Computed values

PBE+D3(BJ) predicts that MoTaS₄ in P6̄m2 (+3% biaxial strain parallel to (0001)) has a lattice parameter along the a axis of 3.324 angstrom, a unit-cell parameter c of 11.91 angstrom, a ρ of 5.902 g/cm3, a mean nearest-neighbor separation of 2.457 angstrom, a smallest first-neighbour distance of tantalum of 2.472 angstrom and a maximum first-shell Ta–neighbour separation r_max of 2.472 angstrom.
PBE+U gives CoCaCO₄ in Ccc2 a lattice parameter along the a axis of 8.664 angstrom, a unit cell dimension b of 15.43 angstrom and a unit-cell parameter c of 5.975 angstrom.
DFT (PBEsol) predicts that NiPtIr₂Si₄ in Pm (-1% biaxial strain parallel to (001)) has a lattice parameter along the a axis of 5.264 angstrom, a unit cell dimension b of 3.457 angstrom, a unit-cell parameter c of 6.039 angstrom, a ρ of 11.34 g/cm3, a mean nearest-neighbor separation of 2.373 angstrom and a smallest first-neighbour distance of silicon of 2.344 angstrom.
DFT (PBE) predicts that Ni₂Dy₃Si₃ in Cmcm has a lattice parameter along the a axis of 4.147 angstrom, a unit cell dimension b of 10.13 angstrom and a unit-cell parameter c of 13.86 angstrom.
DFT (r2SCAN) predicts that Zr₃SiO₈ in P4̄3m has a lattice parameter along the a axis of 5.031 angstrom, a ρ of 5.604 g/cm3, a mean nearest-neighbor separation of 1.904 angstrom, a smallest first-neighbour distance of zirconium of 2.069 angstrom and a maximum first-shell Zr–neighbour separation r_max of 2.069 angstrom.
DFT (LDA) gives SnGeS₂ in Cm (-0.75% biaxial strain parallel to (001)) a lattice parameter along the a axis of 6.713 angstrom, a unit cell dimension b of 3.843 angstrom, a unit-cell parameter c of 6.792 angstrom, a ρ of 5.118 g/cm3, a mean nearest-neighbor separation of 2.650 angstrom and a maximum first-shell S–neighbour separation r_max of 2.867 angstrom.
DFT (PBEsol) predicts that delta-dinickel silicide (-3% biaxial strain parallel to (001)) has a lattice parameter along the a axis of 4.767 angstrom, a unit cell dimension b of 3.589 angstrom, a unit-cell parameter c of 7.237 angstrom, a ρ of 7.802 g/cm3, a mean nearest-neighbor separation of 2.274 angstrom and a smallest first-neighbour distance of silicon of 2.272 angstrom. As measured, Ni2Si (orthorhombic Co2Si-type, Pnma) has a = 7.061, b = 4.992, c = 3.741 Å (300 K, Pbnm setting, powder x-ray diffraction, on the paper's own axes). As measured, unstrained Ni2Si (orthorhombic, Pnma) has a density of 7.4 g/cm³ (298 K).
DFT (PBE) gives BaPt2S3 in P41212 (+0.8% biaxial strain in the (001) plane) a lattice parameter along the a axis of 6.922 angstrom, a unit-cell parameter c of 12.32 angstrom, a ρ of 7.019 g/cm3, a mean nearest-neighbor separation of 2.473 angstrom, a smallest first-neighbour distance of platinum of 2.315 angstrom and a maximum first-shell Pt–neighbour separation r_max of 2.357 angstrom. In the lab, unstrained BaPt2S3 (P41212) shows a = 6.765, c = 12.349 Å (diffraction).
DFT (PBE) predicts that In₂YN₃ in Immm (+0.8% biaxial strain parallel to (001)) has a lattice parameter along the a axis of 3.403 angstrom, a unit cell dimension b of 4.887 angstrom, a unit-cell parameter c of 9.892 angstrom, a ρ of 7.279 g/cm3, a mean nearest-neighbor separation of 2.351 angstrom and a smallest first-neighbour distance of nitrogen of 2.333 angstrom.
DFT (PBE) gives AlSc₂Y₃N₆ in P3m1 (uniaxial strain ∥ [112̄0]: +1.2%) a lattice parameter along the a axis of 3.301 angstrom, a unit-cell parameter c of 16.00 angstrom, a ρ of 5.100 g/cm3, a mean nearest-neighbor separation of 2.289 angstrom, a smallest first-neighbour distance of scandium of 2.287 angstrom and a maximum first-shell Sc–neighbour separation r_max of 2.318 angstrom.
DFT (PBE) gives wurtzite aluminum antimonide a lattice parameter along the a axis of 4.395 angstrom, a unit-cell parameter c of 7.232 angstrom, a ρ of 4.084 g/cm3, a mean nearest-neighbor separation of 2.696 angstrom, a smallest first-neighbour distance of antimony of 2.696 angstrom and a maximum first-shell Sb–neighbour separation r_max of 2.706 angstrom. As measured, AlSb (cubic, F-43m) has a density of 4.26 g/cm³ (298 K).
DFT (PBEsol) gives manganese titanate-I (uniaxial strain ∥ [0001]: -1%) a lattice parameter along the a axis of 5.102 angstrom, a unit-cell parameter c of 14.00 angstrom, a ρ of 4.762 g/cm3, a mean nearest-neighbor separation of 1.925 angstrom, a smallest first-neighbour distance of manganese of 2.061 angstrom and a maximum first-shell Mn–neighbour separation r_max of 2.208 angstrom. Experiment gives unstrained MnTiO3 (pyrophanite, R-3) a density of 4.54 g/cm³. Experiment gives unstrained MnTiO3 (pyrophanite, ilmenite type, R-3) a = 5.155, c = 14.18 Å (298 K, X-ray diffraction).
DFT (LDA) gives HgCdAsI in R3m (-2% biaxial strain parallel to (0001)) a lattice parameter along the a axis of 4.349 angstrom, a unit-cell parameter c of 22.55 angstrom, a ρ of 6.944 g/cm3, a mean nearest-neighbor separation of 2.615 angstrom, a smallest first-neighbour distance of cadmium of 2.517 angstrom and a maximum first-shell Cd–neighbour separation r_max of 2.517 angstrom.
DFT (r2SCAN) predicts that tantalum(V) nitride (Ta₃N₅) in Imm2 (-1.5% biaxial strain parallel to (001)) has a lattice parameter along the a axis of 3.377 angstrom, a unit cell dimension b of 10.47 angstrom, a unit-cell parameter c of 5.096 angstrom, a ρ of 11.29 g/cm3, a mean nearest-neighbor separation of 2.011 angstrom and a smallest first-neighbour distance of nitrogen of 1.979 angstrom. Experiment gives unstrained Ta3N5 (Ti3O5 type, C2/m) a density of 10.04 g/cm³ (calculated from lattice constants, electron diffraction).
DFT (PBEsol) gives Ti₂ScKO₆ in I4̄2m a lattice parameter along the a axis of 5.282 angstrom, a unit-cell parameter c of 7.787 angstrom, a ρ of 4.216 g/cm3 and a mean nearest-neighbor separation of 2.038 angstrom.
DFT (PBEsol) predicts that Al₂InN₃ in Cc (-1.5% biaxial strain parallel to (010)) has a lattice parameter along the a axis of 9.592 angstrom, a unit cell dimension b of 5.701 angstrom, a unit-cell parameter c of 6.016 angstrom, a ρ of 4.990 g/cm3, a mean nearest-neighbor separation of 1.919 angstrom and a smallest first-neighbour distance of nitrogen of 1.867 angstrom.